compound	symmetry	system	theory	remark	result	observed
PtNbTa	Fmmm, #69	cell parameters taken from TaNbCo	LDA	-	electronic density of states near the Fermi level (within about 0.2 eV) 0.852 states/eV per atom	-
Ta₂Y₅O₁₂	C2/m, #12	-	GGA-PBEsol	-	average volume per atom 13 Å³ per atom	-
Pt₈Re	I4/mmm, #139	-	r²SCAN	-	electronic density of states near the Fermi level (within about 0.2 eV) 1.204 states/eV per atom	-
GaInCu₂Se₂S₂	Fmm2, #42	-	PET-OMat-S (machine-learned potential)	-	Hill-averaged shear modulus G_H 26.50 GPa; Hill-averaged Young's modulus 69.69 GPa; ω_max(Γ) of the simulation cell 304.9 cm-1; mixing energy relative to Cu₂InGaS₄ and Cu₂InGaSe₄ in the I4̄2m structure 6.728 meV per atom; Hill-averaged Poisson ratio 0.315; polycrystalline longitudinal elastic wave velocity v_l 4.421 km s⁻¹	-
Mn3MoS8	R-3m	-	r2SCAN+rVV10	doubtful: the cell and its end members may not have kept one structure	mixing energy relative to MnS₂ and MoS₂ in the R3̄m structure 47.56 meV per atom	-
HgYCsF₆	P312, #149	-	HSE12+SOC	-	calculated lowest direct band-gap energy E_dir 5.910 eV	-
TiHf₂Te₆	P3̄m1, #164	(0001)-plane biaxial strain: -2%	rVV10	-	lowest optical phonon frequency at Γ (imaginary shown as negative) 19.08 cm-1	-
diamond-cubic germanium	-	-	LDA	-	electronic density of states near the Fermi level (within about 0.2 eV) 0.017 states/eV per atom; Hill-averaged shear modulus G_H 50.44 GPa; Hill-averaged Young's modulus 122.8 GPa; elastic stiffness constant C11 121.7 GPa; elastic stiffness constant C12 47.51 GPa; elastic stiffness constant C44 61.96 GPa	shear modulus 54.8 GPa, Young's modulus 132 GPa, C11 129 GPa (cubic, single crystal, 298 K), C12 48.3 GPa (single crystal, 300 K), C44 66.8 GPa (diamond cubic, single crystal, 298 K, n-type, 45 ohm cm)
Au₂TeSe	Cmc2₁, #36	-	GGA-PBEsol	-	electronic density of states near the Fermi level (within about 0.4 eV) 0.325 states/eV per atom; Hill-averaged shear modulus G_H 10.81 GPa; Hill-averaged Young's modulus 30.29 GPa; ω_max(Γ) of the simulation cell 195.0 cm-1; Hill-averaged Poisson ratio 0.401; polycrystalline longitudinal elastic wave velocity v_l 2.545 km s⁻¹	-
MoTaSi₂	Pmm2, #25	-	GGA-PBEsol	-	incompressibility 202 GPa	-
Cs2SCl4Br2	I4/mmm	-	HSE	-	Θ_D (elastic) 128.9 K	-
Ga2GeTe	I-42d	at 4 GPa	r²SCAN	without LO-TO splitting	ω_max(Γ) 314 cm-1	-